Formula & Symmetry & Case & measured & Method & Remark & Result \\
\hline
Ba$_{4}$Si$_{2}$Se$_{7}$S & Pm & - & - & rev-vdW-DF2 & doubtful: it includes the strain energy of another functional's geometry & formation energy -1.52 eV per atom \\
MgGeSb2O8 & C2/m & - & - & HSE06 hybrid DFT & - & volume 12.6 Å³ per atom \\
CsRbLa2O4 & P-6m2 & - & - & PET-OMat-S+D3(BJ) (machine-learned potential) & - & bulk modulus 67 GPa \\
Sc$_{2}$Ni$_{3}$Rh$_{3}$B$_{4}$ & Cmmm & - & - & PET-OMat-S (machine-learned potential) & doubtful: the cell and its end members may not have kept one structure & energy of mixing from ScRh3B2 and ScNi3B2 in the P6/mmm structure 28.93 meV/atom \\
MgGeS$_{2}$ & R$\bar{3}$m & - & - & r2SCAN meta-GGA & - & volume 18.9 Å³ per atom \\
In$_{3}$Ga$_{2}$P$_{2}$Sb$_{3}$ & C2 & +1.6% biaxial strain in the (010) plane & - & r2SCAN meta-GGA & - & longest distance from Sb to its first shell of neighbours 2.843 Å; strain normal to the (010) plane -1.590 % \\
α-mercury(II) sulfide & - & +1.5% shear strain between [0001] and [1-100] & - & HSE06+D3 & - & mean distance to the nearest neighbour 2.365 Å; shortest distance from S to its first shell of neighbours 2.362 Å; longest distance from S to its first shell of neighbours 2.369 Å \\
Mg3CdO4 & P-43m & - & - & WC & - & formation energy -2.27 eV per atom \\
V$_{3}$S$_{2}$ & I4/mmm & at 1.5 GPa & - & HSE12s & - & density of states within about 0.2 eV of the Fermi level 0.589 states/eV per atom \\
BePbS$_{2}$ & Pmc2$_{1}$ & - & - & PET-MAD-S 1.6 (machine-learned potential) & - & lowest optical phonon at the zone centre (negative if imaginary) 41.76 cm⁻¹ \\
MgCd2ZnSe4 & Pmm2 & - & - & PET-MAD-S 1.6+D3(BJ) (machine-learned potential) & without LO-TO splitting & highest zone-center phonon 293 cm⁻¹ \\
InAlAsBi & P$\bar{4}$m2 & - & - & HSE06 hybrid DFT & - & computed band gap 0.00 eV \\
AgAuCdGeTe₄ & I-4 & - & - & HSE06 hybrid DFT & - & computed smallest direct gap 0.366 eV \\
CuCo$_{5}$ & P$\bar{6}$2m & - & - & optB88-vdW & - & formation energy 0.06 eV per atom \\
wolframite-type zinc molybdenum oxide & - & -3% biaxial strain in the (100) plane & unstrained ZnMoO4 (P-1): volume = 14.27 Å³/atom (diffraction) & r2SCAN meta-GGA & - & volume 10.6 Å³ per atom \\
InAlPAs & R3m & -1% biaxial strain in the (0001) plane & - & r2SCAN meta-GGA & - & strain normal to the (0001) plane 0.541 % \\
SrMg$_{2}$Ti$_{2}$O$_{7}$ & Imm2 & -3% uniaxial strain along [100] & - & rigid-ion Morse (force field) & doubtful & energy relative to the unstrained cell 2.922 meV/atom; uniaxial stress, positive in tension -2.712 GPa \\
KHBr$_{2}$ & R$\bar{3}$m & - & - & vdW-DF2 & doubtful: it relaxed to a cell whose proportions differ from the given one's by over 8% & lowest optical phonon at the zone centre (negative if imaginary) 57.37 cm⁻¹ \\
PdSb2 & Pnnm & -2.4% uniaxial strain along [010] & - & r2SCAN meta-GGA & - & lowest optical phonon at the zone centre (negative if imaginary) 74.45 cm⁻¹ \\
double perovskite LiBa$_{2}$O$_{6}$I & - & - & - & GGA-PBEsol & - & lowest optical phonon at the zone centre (negative if imaginary) 115.1 cm⁻¹ \\
Te$_{4}$Sb$_{3}$AsCl$_{4}$ & Cm & - & - & PET-MAD-S 1.6+D3(BJ) (machine-learned potential) & - & bulk modulus 15 GPa \\
YHfIrZn & F$\bar{4}$3m & - & - & GGA-PBEsol & - & density of states within about 0.2 eV of the Fermi level 0.607 states/eV per atom; mean Fermi velocity 3.575 10⁵ m/s; shear modulus (Hill average) 20.73 GPa; Young's modulus (Hill average) 59.13 GPa; elastic constant C11 189.8 GPa; elastic constant C12 105.3 GPa \\
InGaAlP$_{3}$ & Cmc2$_{1}$ & - & - & GGA-PBEsol & - & computed band gap 1.25 eV \\
K2PBr5 & I4mm & - & - & r2SCAN meta-GGA & - & lowest optical phonon at the zone centre (negative if imaginary) 20.83 cm⁻¹; mean electronic relative permittivity 3.427; long-wavelength refractive index (mean over directions) 1.851; birefringence (extraordinary less ordinary index) -0.242 \\
ordered Si$_{0.5}$Ge$_{0.125}$Sn$_{0.375}$ & Pmm2 & at 2 GPa & - & rev-vdW-DF2 & - & computed band gap 0.00 eV \\
Ta$_{3}$VGa$_{4}$ & Cm & - & - & SevenNet-0 (machine-learned potential) & doubtful: the cell and its end members may not have kept one structure & energy of mixing from TaGa and VGa in the Cmcm structure 11.12 meV/atom \\
MgCdCa$_{2}$O$_{4}$ & R3m & - & - & r2SCAN meta-GGA & - & electron effective mass 0.38 electron masses \\
V5Pd & Cmmm & - & - & r2SCAN meta-GGA & without LO-TO splitting & highest zone-center phonon 292 cm⁻¹ \\
Hg₂Cd₄TeSSe₄ & Cm & - & - & SG4 & - & formation energy -0.37 eV per atom \\
B$_{8}$As$_{7}$P & P3m1 & - & - & r2SCAN meta-GGA & - & hole mass (harmonic mean over directions) 0.288 m_e; highest zone-centre vibration of the computed cell 748.7 cm⁻¹; energy of mixing from BP and BAs in the P63mc structure 5.442 meV/atom \\
ScPtZn$_{2}$ & Fm$\bar{3}$m & - & - & r2SCAN meta-GGA & - & volume 15.2 Å³ per atom \\
HgZn$_{3}$Se$_{2}$Te$_{2}$ & P3m1 & +3% uniaxial strain along [11-20] & - & SevenNet-0+D3(BJ) (machine-learned potential) & - & volume 27.1 Å³ per atom \\